Calculated properties

cubic Cu7Ga (Fm-3m) / GGA-PBEsol / vL (polycrystal): 5.150 km s⁻¹ / S-wave velocity of the polycrystalline material: 2.598 km s⁻¹ / Debye temperature from elastic constants: 382.4 K
hexagonal NbRuIr (P6_3/mmc) / HSE06 (remark: without LO-TO splitting) / highest phonon wavenumber at q = 0 (without LO–TO splitting): 241 1/cm
skippenite (Bi2Se2Te), (0001) in-plane biaxial strain of -0.75% / PET-OMat-S+D3(BJ) (machine-learned potential) / ΔE vs. the undeformed cell: 0.582 meV atom⁻¹ / average in-plane stress (σxx + σyy)/2 (tensile > 0): -0.431 GPa
orthorhombic ZnAsP (I2_12_12_1) / HSE06 / computed electronic band gap: 1.2 eV
orthorhombic LaYPt2 (Amm2), (001) in-plane biaxial strain of +1.6% / HISS / computed electronic band gap: 0.0 eV
tetragonal NbRh (P4/mmm) / SCAN / cell volume per atom: 15 Å3/atom; vs expt.: volume = 15.38 Å³/atom (diffraction)
MgZn2Ge3 (Cmmm) / r²SCAN / density of states within about 0.2 eV of the Fermi energy: 0.347 states/eV per atom
trigonal AlNbMo4 (P-3m1) / HSE06 / density of states within about 0.2 eV of the Fermi energy: 0.582 states/eV per atom / isotropic shear modulus μ (Hill approximation): 81.31 GPa / VRH Young's modulus: 218.0 GPa / elastic stiffness coefficient c11: 360.8 GPa / elastic stiffness coefficient c12: 194.5 GPa / elastic stiffness coefficient c13: 140.7 GPa